crystal  symmetry  case  experiment  theory  remark  result
RuAl  R-3m  -  -  DFT-LDA  -  density of states within about 0.2 eV of the Fermi energy 0.708 states/eV per atom; mean Fermi velocity ⟨vF⟩ 4.380 10⁵ m/s; energy per atom referenced to the P213 structure 114.2 meV atom⁻¹
FeCoB  Ima2  -  -  DFT-LDA  -  density of states within about 0.2 eV of the Fermi energy 0.840 states/eV per atom; degree of spin polarisation around EF -31.36 %; highest spin moment of any atom 1.899 μ_B
Mn2FeNi  No. 123  -2.25% [110] uniaxial strain  -  r²SCAN  -  density of states within about 0.2 eV of the Fermi energy 0.406 states/eV per atom; degree of spin polarisation around EF 14.48 %; highest spin moment of any atom 3.740 μ_B
BiVO3  No. 160  -  -  GGA-PBE  -  density of states within about 0.2 eV of the Fermi energy 0.583 states/eV per atom; degree of spin polarisation around EF 97.93 %; highest spin moment of any atom 1.439 μ_B
titanium (Ti)  No. 225  -  Ti (P63/mmc): shear modulus 44.8 GPa (polycrystal, annealed), Poisson's ratio 0.32 (polycrystal, 295 K); Ti (hcp, P63/mmc): Young's modulus 117 GPa  GGA-PBEsol  -  density of states within about 0.2 eV of the Fermi energy 1.653 states/eV per atom; mean Fermi velocity ⟨vF⟩ 3.555 10⁵ m/s; shear modulus (VRH average) 36.85 GPa; VRH Young's modulus 99.79 GPa; structural energy difference ΔE relative to the hcp phase 56.48 meV atom⁻¹; ν (Hill average) 0.354
CoRuAl2  No. 123  +3% [001] uniaxial strain  -  GGA-PBEsol  -  density of states within about 0.2 eV of the Fermi energy 0.535 states/eV per atom; mean Fermi velocity ⟨vF⟩ 4.068 10⁵ m/s; total energy per atom referenced to zero strain 8.216 meV atom⁻¹; uniaxial stress (tension positive) 6.794 GPa
In2GaAs2Sb  P3m1  on the lattice of In2GaP2Sb  -  WC  -  density of states within about 0.2 eV of the Fermi energy 0.071 states/eV per atom
FeCo2NiB4  No. 6  -  -  r²SCAN  -  density of states within about 0.2 eV of the Fermi energy 0.328 states/eV per atom; degree of spin polarisation around EF -6.59 %; highest spin moment of any atom 1.594 μ_B
Ti2Ta2Co5Ni  No. 123  -  -  GGA-PBE  -  density of states within about 0.2 eV of the Fermi energy 1.062 states/eV per atom; degree of spin polarisation around EF 7.56 %; highest spin moment of any atom 1.023 μ_B
VTa3P4  Pmm2  -  -  GGA-PBEsol  -  density of states within about 0.2 eV of the Fermi energy 0.195 states/eV per atom
FeNi2TeO6  R3  -1% biaxial strain in the (0001) plane  -  GGA-PBE  not the ground state; doubtful  density of states within about 0.2 eV of the Fermi energy 0.284 states/eV per atom; degree of spin polarisation around EF -92.94 %; highest spin moment of any atom 3.816 μ_B; total energy per atom referenced to zero strain 2.234 meV atom⁻¹
LiAuPbAl  No. 216  -  -  GGA-PBEsol  -  density of states within about 0.2 eV of the Fermi energy 0.420 states/eV per atom; mean Fermi velocity ⟨vF⟩ 9.093 10⁵ m/s
MoFe2B4  No. 71  -0.5% [010] uniaxial strain  -  DFT-LDA  -  density of states within about 0.2 eV of the Fermi energy 0.595 states/eV per atom; degree of spin polarisation around EF -56.27 %; highest spin moment of any atom 0.649 μ_B
PdCuCoSn  Pmm2  -  -  GGA-PBEsol  -  density of states within about 0.2 eV of the Fermi energy 0.920 states/eV per atom; degree of spin polarisation around EF -49.11 %; highest spin moment of any atom 0.960 μ_B
Al2NTe  No. 166  -  -  GGA-PBE  -  density of states within about 0.2 eV of the Fermi energy 0.317 states/eV per atom; mean Fermi velocity ⟨vF⟩ 7.785 10⁵ m/s
SrPbSn2Se6  No. 123  -  -  DFT-LDA  -  density of states within about 0.2 eV of the Fermi energy 0.431 states/eV per atom
GaSbSTe2  -  isolated sheet  -  GGA-PBE  -  density of states within about 0.2 eV of the Fermi energy 0.329 states/eV per atom
CoCuIn3  No. 156  -  -  DFT-LDA  -  density of states within about 0.2 eV of the Fermi energy 0.397 states/eV per atom
MnFeTe2  No. 164  +1% [0001] uniaxial strain  -  GGA-PBE  doubtful  density of states within about 0.2 eV of the Fermi energy 0.467 states/eV per atom; degree of spin polarisation around EF 37.28 %
TiMo  No. 65  -  -  DFT-LDA  -  density of states within about 0.2 eV of the Fermi energy 1.043 states/eV per atom; mean Fermi velocity ⟨vF⟩ 5.010 10⁵ m/s; shear modulus (VRH average) 53.72 GPa; VRH Young's modulus 148.2 GPa
SbBP2  No. 156  -  -  vdW-DF-C09  -  density of states within about 0.2 eV of the Fermi energy 0.250 states/eV per atom; mean Fermi velocity ⟨vF⟩ 11.78 10⁵ m/s
Sr2TiRuO6  No. 123  -  -  GGA-PBEsol  -  density of states within about 0.2 eV of the Fermi energy 0.384 states/eV per atom
RuNi2Ge  No. 225  at the lattice parameters of RuNi2Sn  -  RPBE  -  density of states within about 0.2 eV of the Fermi energy 1.401 states/eV per atom; mean Fermi velocity ⟨vF⟩ 2.305 10⁵ m/s; degree of spin polarisation around EF -44.92 %; highest spin moment of any atom 1.202 μ_B
NbMoN2  No. 164  -  -  WC  -  density of states within about 0.2 eV of the Fermi energy 0.387 states/eV per atom